DFT results

With r2SCAN+rVV10, we obtain for SnInCu2Pd2 [I4mm, no. 107] a density of states within about 0.2 eV of the Fermi level of 0.380 states/eV per atom.
With LAK, we obtain for cubic perovskite FeBaO3 a density of states within about 0.2 eV of the Fermi level of 0.184 states/eV per atom, a spin polarisation near the Fermi level of 39.34 % and a largest spin moment on one atom of 3.617 μB.
With WC, we obtain for SnHfCu [P6_3mc, no. 186] (at the lattice parameters of CuTiSn) a density of states within about 0.2 eV of the Fermi level of 0.310 states/eV per atom.
Calculations on Rh2TaW3 [Fmm2, no. 42] with GGA-PBEsol yield a density of states within about 0.2 eV of the Fermi level of 0.950 states/eV per atom, a Drude plasma energy (mean over directions) of 3.752 eV and a resistivity times mean free path, ρλ (mean over directions) of 11.29 10⁻¹⁶ Ω m².
Calculations on Ta3ZrW2 [P4/mmm] (on the lattice of Ta3NbW2) with optB88-vdW yield a density of states within about 0.2 eV of the Fermi level of 0.968 states/eV per atom.
Calculations on Ni4HgSb [C2/m] with GGA-PBEsol yield a density of states within about 0.2 eV of the Fermi level of 0.718 states/eV per atom, a shear modulus (Hill average) of 28.47 GPa, a Young's modulus (Hill average) of 80.86 GPa, a Poisson's ratio (Hill average) of 0.420, a longitudinal speed of sound in a polycrystal of 4.234 km/s and a transverse speed of sound in a polycrystal of 1.574 km/s.
Calculations on MnSeF [P3m1, no. 156] with rVV10 yield a density of states within about 0.2 eV of the Fermi level of 0.375 states/eV per atom, a mean Fermi velocity of 2.817 10⁵ m/s, a spin polarisation near the Fermi level of 99.74 %, a shear modulus (Hill average) of 9.90 GPa, a Young's modulus (Hill average) of 27.27 GPa and an elastic constant C11 of 83.84 GPa.
Calculations on D1a Ni4Mo (+3% (001) biaxial strain) with DFT-LDA yield a density of states within about 0.2 eV of the Fermi level of 0.936 states/eV per atom, an energy relative to the unstrained cell of 15.49 meV/atom and a mean in-plane stress, positive in tension of 7.320 GPa.
Calculations on Cd4Li5 [P-3m1, no. 164] with HSE yield a density of states within about 0.2 eV of the Fermi level of 0.330 states/eV per atom.
Calculations on Sc3MgC [Pm-3m, no. 221] with LAK yield a density of states within about 0.2 eV of the Fermi level of 0.836 states/eV per atom.
Calculations on Nb3MoRu2 [Cmmm] (+1.5% biaxial strain in the (001) plane) with HSE yield a density of states within about 0.2 eV of the Fermi level of 0.410 states/eV per atom, an energy relative to the unstrained cell of 10.75 meV/atom and a mean in-plane stress, positive in tension of 7.184 GPa.
When CrB2 (P6/mmm) is measured, the ordered moment is 0.5 μB (for Cr, in a cycloidal order, by neutron scattering, on a very thin sample). With SCAN, we obtain for AlB2-type CrB2 [P6/mmm] a density of states within about 0.2 eV of the Fermi level of 0.377 states/eV per atom, a mean Fermi velocity of 3.415 10⁵ m/s, a spin polarisation near the Fermi level of 66.23 % and a largest spin moment on one atom of 2.185 μB.
With DFT-LDA, we obtain for TaLuC2 [R-3m, no. 166] a density of states within about 0.2 eV of the Fermi level of 0.161 states/eV per atom and a mean Fermi velocity of 5.344 10⁵ m/s.
Calculations on BiCu3S4 [I-42m, no. 121] (at the lattice parameters of Cu3SbS4) with GGA-PBEsol yield a density of states within about 0.2 eV of the Fermi level of 0.572 states/eV per atom.
With HSE, we obtain for AlCo2Ge2 [P-3m1, no. 164] (+1% (0001) biaxial strain) a density of states within about 0.2 eV of the Fermi level of 0.262 states/eV per atom, an energy relative to the unstrained cell of 1.737 meV/atom and a mean in-plane stress, positive in tension of 2.171 GPa.
With GGA-PBEsol, we obtain for SrMg [Pm-3m] a density of states within about 0.2 eV of the Fermi level of 0.876 states/eV per atom, a mean Fermi velocity of 4.657 10⁵ m/s, a Drude plasma energy (mean over directions) of 4.219 eV and a resistivity times mean free path, ρλ (mean over directions) of 15.98 10⁻¹⁶ Ω m².
With r2SCAN+SOC, we obtain for A15 AuV3 (+0.8% (110) biaxial strain) a density of states within about 0.2 eV of the Fermi level of 1.633 states/eV per atom, an energy relative to the unstrained cell of 1.724 meV/atom and a mean in-plane stress, positive in tension of 2.455 GPa.
Calculations on Mo2Ru2Nb3 [R-3m, no. 166] with r2SCAN+SOC yield a density of states within about 0.2 eV of the Fermi level of 0.896 states/eV per atom.
With GGA-PBEsol, we obtain for AuPd2V [P4/mmm, no. 123] a density of states within about 0.2 eV of the Fermi level of 0.844 states/eV per atom, a mean Fermi velocity of 4.260 10⁵ m/s, a shear modulus (Hill average) of 64.70 GPa, a Young's modulus (Hill average) of 175.1 GPa, an elastic constant C11 of 319.5 GPa and an elastic constant C12 of 122.6 GPa.
With rev-vdW-DF2, we obtain for AuAgPt2 [P2/m, no. 10] (+2% (001) biaxial strain) a density of states within about 0.2 eV of the Fermi level of 0.584 states/eV per atom, a mean Fermi velocity of 5.287 10⁵ m/s and a mean in-plane stress, positive in tension of 5.556 GPa.
With HSE, we obtain for MnSr2O3 [Immm, no. 71] (+1% axial strain in the [010] direction) a density of states within about 0.2 eV of the Fermi level of 0.078 states/eV per atom, a spin polarisation near the Fermi level of -3.94 %, an energy relative to the unstrained cell of 0.862 meV/atom and a uniaxial stress, positive in tension of 1.884 GPa.
Calculations on Sn5GeSi3C [Cm, no. 8] with HSE yield a density of states within about 0.2 eV of the Fermi level of 0.027 states/eV per atom.
Calculations on In2ZnAl3 [P4/mmm, no. 123] with HSE (remark: doubtful) yield a density of states within about 0.2 eV of the Fermi level of 0.369 states/eV per atom.
With r2SCAN+rVV10, we obtain for Pt5PdCo2 [I4/mmm, no. 139] (+2.4% axial strain in the [001] direction) a density of states within about 0.2 eV of the Fermi level of 0.776 states/eV per atom, a spin polarisation near the Fermi level of -20.96 %, a largest spin moment on one atom of 2.272 μB and a uniaxial stress, positive in tension of 4.854 GPa.
Calculations on Nb8TiHf [Cmmm, no. 65] (+3% (010) biaxial strain) with GGA-PBEsol yield a density of states within about 0.2 eV of the Fermi level of 1.483 states/eV per atom and a mean in-plane stress, positive in tension of 2.747 GPa.
With r²SCAN, we obtain for InAgAu4 [C2/m, no. 12] (-1.6% axial strain in the [001] direction) a density of states within about 0.2 eV of the Fermi level of 0.283 states/eV per atom, an energy relative to the unstrained cell of 1.026 meV/atom and a uniaxial stress, positive in tension of -1.182 GPa.
With HSE, we obtain for CuAgCoTi [P4mm, no. 99] (under 4 GPa) a density of states within about 0.2 eV of the Fermi level of 0.662 states/eV per atom and a mean Fermi velocity of 2.685 10⁵ m/s.
In experiments on TiAu (Pmma), the ordered moment is 0.15 μB (for Ti, at 2 K, by neutron diffraction, on a polycrystal). Calculations on B19 TiAu [Pmma] (-1% biaxial strain in the (100) plane) with TPSS yield a density of states within about 0.2 eV of the Fermi level of 0.836 states/eV per atom, a mean Fermi velocity of 3.184 10⁵ m/s, a spin polarisation near the Fermi level of 22.51 % and a largest spin moment on one atom of 0.746 μB.
With r²SCAN, we obtain for CaPd2P4 [I4/mmm] (on the lattice of BaPd2P4) a density of states within about 0.2 eV of the Fermi level of 0.252 states/eV per atom.
With GGA-PBEsol, we obtain for Sn2AuIn2 [P3m1, no. 156] a density of states within about 0.2 eV of the Fermi level of 0.419 states/eV per atom, a Drude plasma energy (mean over directions) of 6.970 eV, a Drude plasma energy (in the basal plane) of 6.995 eV, a Drude plasma energy (along c) of 6.920 eV, a resistivity times mean free path, ρλ (mean over directions) of 11.08 10⁻¹⁶ Ω m² and a resistivity times mean free path, ρλ (in the basal plane) of 11.22 10⁻¹⁶ Ω m².
Calculations on SiGe4C [P3m1, no. 156] (under 6 GPa) with DFT-LDA yield a density of states within about 0.2 eV of the Fermi level of 0.097 states/eV per atom.
Calculations on Hf2Pd3Ag [P4mm] (+1% uniaxial strain along [001]) with PBEsol+SOC yield a density of states within about 0.2 eV of the Fermi level of 0.377 states/eV per atom.